We ran PBE0 on Sr2SnS3F2 in Pnma and found that its formation energy from the elements is -2.32 eV per atom. When Ti2CS in P6_3/mmc is calculated with PBE0, the incompressibility is 199 GPa. In the lab, it shows a bulk modulus of 140 GPa (hexagonal MAX phase, polycrystal, 298 K, sound velocities). When rutile nickel difluoride is calculated with RPBE, the Ni spin moment is 1.64 μ_B. In the lab, it shows an ordered moment of 2 μB (rutile, for Ni). We ran DFT-r2SCAN on cesium manganese tribromide in P6_3/mmc and found that its a is 7.688 angstrom and its c is 6.473 angstrom. Experimentally, it has a = 7.609 Å (CsNiCl3 type). We ran G0W0 from r2SCAN on rutile manganese difluoride (r2SCAN+U relaxed structure) and found that its calculated smallest direct band-gap energy Eg,dir is 6.10 eV. Measurements on it find a band gap of 9.0 eV (rutile). We ran DFT-r2SCAN on Co3Al2Si3O12 in Ia-3d and found that its calculated VBM–CBM gap is 2.30 eV. When niobium pentaiodide in P-1 is calculated with HSEsol, the calculated VBM–CBM gap is 1.38 eV. Measurements on NbI5 (phase not stated) find a band gap of 1.0 eV. When triclinic copper(II) tungstate is calculated with PBE+U, the a is 4.887 angstrom, the lattice parameter b is 4.936 angstrom, the c is 6.100 angstrom, the angle between the b and c axes is 86.34 degrees, the lattice parameter β is 78.94 degrees and the angle between the a and b axes is 85.01 degrees. Measurements on it find a = 4.709, b = 5.845, c = 4.884 Å (triclinic cuproscheelite, powder x-ray diffraction, on the paper's own axes). When wurtzite ZnS in P63mc is calculated with r2SCAN0, the stiffness matrix element C33 is 154 GPa, the stiffness matrix element C44 is 30.2 GPa and the stiffness matrix element C66 is 34.8 GPa. Experiment gives ZnS (P63mc) a C33 of 140 GPa (single crystal, ultrasonic), a C44 of 28.6 GPa and a C66 of 32.4 GPa. When Nowotny–Juza LiCdP is calculated with DFT-PBE, the average volume per atom is 19.2 Å³/atom. We ran revPBE on DyNiSb in F-43m and found that its formation energy from the elements is -0.88 eV per atom. We ran HSEsol on Nowotny chimney-ladder Mn15Si26 and found that its formation energy from the elements is -0.04 eV per atom. When sodium bromate in P2_13 is calculated with revTPSS, the formation energy from the elements is -0.54 eV per atom. Experiment gives NaBrO3 (P213) a formation enthalpy of -334.09 kJ/mol (298 K). We ran revPBE on scheelite-type europium(II) tungstate and found that its calculated VBM–CBM gap is 0.26 eV. When skutterudite rhodium triarsenide is calculated with r2SCAN+D3, the stiffness matrix element C33 is 258 GPa, the stiffness matrix element C44 is 81.5 GPa and the stiffness matrix element C66 is 81.5 GPa. When Tl2CdSnSe4 in I-42m is calculated with DFT (LDA), the a is 7.848 angstrom and the c is 6.724 angstrom. In the lab, it shows a = 8.049, c = 6.857 Å (polycrystal, powder X-ray diffraction). When hexagonal indium(III) nitride is calculated with BEEF-vdW (remark: without LO-TO splitting), the highest optical phonon frequency at Γ is 533 cm^-1. Experiment gives InN (F-43m) a highest zone-centre phonon of 457 cm⁻¹ (film, Raman scattering). We ran HSEsol on K3Ta2AsS11 in Cc and found that its a is 14.256 angstrom, its lattice parameter b is 12.583 angstrom, its c is 9.460 angstrom and its lattice parameter β is 99.54 degrees. When Cs2AgF4 in Cmce is calculated with optB86b-vdW, the average volume per atom is 21.0 Å³/atom. In experiments on Cs2AgF4 (I4/mmm), the volume is 21.27 Å³/atom (diffraction). We ran revPBE on NaBa2Cu3S5 in C2/m and found that its average volume per atom is 22.4 Å³/atom. Experiment gives NaBa2Cu3S5 (C2/m) a volume of 21.12 Å³/atom (150 K, diffraction). When delta-yttrium sesquisulfide in P2_1/m (r2SCAN-optimized structure) is calculated with PBEsol-1/2, the calculated VBM–CBM gap is 2.87 eV. In experiments on it, the band gap is 2.58 eV (monoclinic). We ran r2SCAN+D3 on cadmium tetraphosphide in P2_1/c and found that its average volume per atom is 20.3 Å³/atom. As measured, it has a volume of 20.67 Å³/atom (diffraction). When Bi2CdS4 in C2/m (structure relaxed with r2SCAN+rVV10) is calculated with DD-r2SCANH with spin-orbit coupling, the calculated VBM–CBM gap is 1.60 eV. When thorium(IV) nitride in R-3m is calculated with r2SCAN+D4, the formation energy from the elements is -1.90 eV per atom. Experiment gives Th3N4 (R-3m) a formation enthalpy of -1290 kJ/mol (298 K, direct measurement of the heat of formation).